First-principles data

* AsClMg4Se2 (I4/mmm, no. 139): HSE06 hybrid DFT volume 20.7 Å³/atom
* Sr4Au4BiSb3 (P-43m): SG4 volume 28.0 Å³/atom
* InS2Sc (R3m, no. 160), (0001) in-plane biaxial strain of -3.6%: BLYP volume 23.5 Å³/atom
* rhombohedral perovskite potassium niobate: AM05 volume 12.9 Å³/atom; vs experiment: KNbO3 (P4mm): volume 12.98 Å³/atom (diffraction)
* Re4S4SeTe3 (R3m, no. 160), (0001) in-plane biaxial strain of -0.5%: HSE06 hybrid DFT volume 20.4 Å³/atom
* Se2Te4Ti3 (P-3m1, no. 164): HSE06+D3(BJ) volume 22.9 Å³/atom
* Hg2Mg2S5Zn (R3m, no. 160), (11-20) in-plane biaxial strain of -1.5%: HSE06 hybrid DFT volume 23.1 Å³/atom
* FO4Rb3S (P-43m, no. 215): DFT (PBEsol) volume 19.6 Å³/atom
* Cd2HgSe6Zn3 (P3m1, no. 156): Stillinger-Weber (force field) volume 25.1 Å³/atom
* CdBr3 (C2): HSE12 volume 41.7 Å³/atom
* AlAu6Mo (P4/mmm, no. 123): DFT (PBEsol) (remark: not the ground state) volume 16.7 Å³/atom
* sodium nitrite (Imm2, no. 44): Hartree-Fock volume 13.6 Å³/atom; vs experiment: volume 13.83 Å³/atom (diffraction)
* Ni2Ga2Al (P-3m1), +0.5% biaxial strain in the (0001) plane: PET-OMAD-S (machine-learned potential) volume 13.6 Å³/atom
* HfB (P21/m): r2SCAN meta-GGA volume 12.9 Å³/atom
* Cd4CsP3 (P4/mmm, no. 123): PET-OMat-S (machine-learned potential) volume 27.0 Å³/atom
* ordered Mg0.8Zn0.2O (Immm, no. 71), P = 6 GPa: DFT (PBEsol) volume 9.1 Å³/atom